DFT results

Crystal & Space group & Case & observed & Method & Remark & Result \\
\hline
TiNbB2 & Pmn21 & (100) surface, 9.3 Å film & - & DFT-PBE & - & mean distance to the nearest neighbour 2.050 Å; distance between the film's outermost nuclei 7.768 Å; shortest distance between two atoms 1.740 Å \\
PbSb2O6-type strontium metaantimonate & - & (10-11) surface, 10.5 Å thick film & - & DFT (LDA) & doubtful: it includes the strain energy of another functional's geometry & surface energy 1.14 J/m² \\
monoclinic Ga3Al2As5 & Cm, monoclinic & point defect Ge_Ga (site 1 of 3), 1 out of 9 & - & DFT-r2SCAN & - & lattice constant a 6.992 Å; lattice constant b 4.035 Å; lattice constant c 16.50 Å; mean distance from the doped site to its 4 nearest neighbours 2.508 Å; change in volume per atom 1.074 % \\
rhombohedral InGaMgO4 & R3m, rhombohedral & point defect V_Ga⁰, 28-atom simulation cell & - & PBE+D3 & - & calculated widest gap near the Fermi level 1.547 eV; calculated gap between filled and empty levels 0.000 eV \\
rhombohedral InGaSeTe & R3m, rhombohedral & - & - & r²SCAN+D3(BJ) & - & mean electron mass 0.12 electron masses \\
monoclinic Cd4MgZn3Se3Te5 & Pm, monoclinic & - & - & DFT-PBEsol & - & energy of formation -0.51 eV per atom \\
rhombohedral Sc2CSe & R3m, rhombohedral & point defect V_Sc⁰ (3-fold site), 28-atom simulation cell & - & PW91 & doubtful: the moment doesn't fit the electron count, so bands are partly filled on this k-mesh & net spin moment of the cell 1.296 μB; largest spin moment on one atom 0.262 μB \\
hexagonal MoRu & P-6m2, hexagonal & (11-20) surface, 9.6 Å thick film & - & DFT-PBE & - & density of states within about 0.2 eV of the Fermi level 1.023 states/eV per atom \\
hexagonal Pd2Ge & P-62m, hexagonal & (10-10) surface, 11.5 Å thick film & - & rev-vdW-DF2 & - & work function 4.91 eV \\
spinel magnesium indium oxide & - & - & - & DFT-PBE & - & static permittivity 9.7 \\
PtPb & P63/mmc & - & volume 21.49 Å³/atom (diffraction) & PET-MAD-S 1.6 (machine-learned potential) & - & volume 22.5 Å³ per atom \\
cubic MgNi2Ga & Fm-3m, cubic & - & - & DFT-PBEsol & - & volume 12.5 Å³ per atom \\
rhombohedral In2SeS & R3m, rhombohedral & - & - & PBE+D3(BJ) & - & hole mass (harmonic mean over directions) 0.212 m_e \\
orthorhombic CoNiSi2 & Pmc21, orthorhombic & (010) surface, 17.5 Å thick film & - & DFT-PBE & - & mean distance to the nearest neighbour 2.263 Å; distance between the film's outermost nuclei 16.50 Å; shortest distance between two atoms 2.208 Å \\
tetragonal zinc telluride (ZnTe) & I-4m2, tetragonal & point defect Te_i⁰, in-plane strain: +1.2% biaxial, plane: (001), cell size: 32 atoms, μ_Te at the Te-rich limit & - & DFT-PBE & - & defect formation energy 2.29 eV \\
CuPt-ordered Ga2PAs & - & point defect V_As⁰, 28-atom simulation cell & - & PBEsol+D3 & doubtful & net spin moment of the cell 0.000 μB; largest spin moment on one atom 0.000 μB \\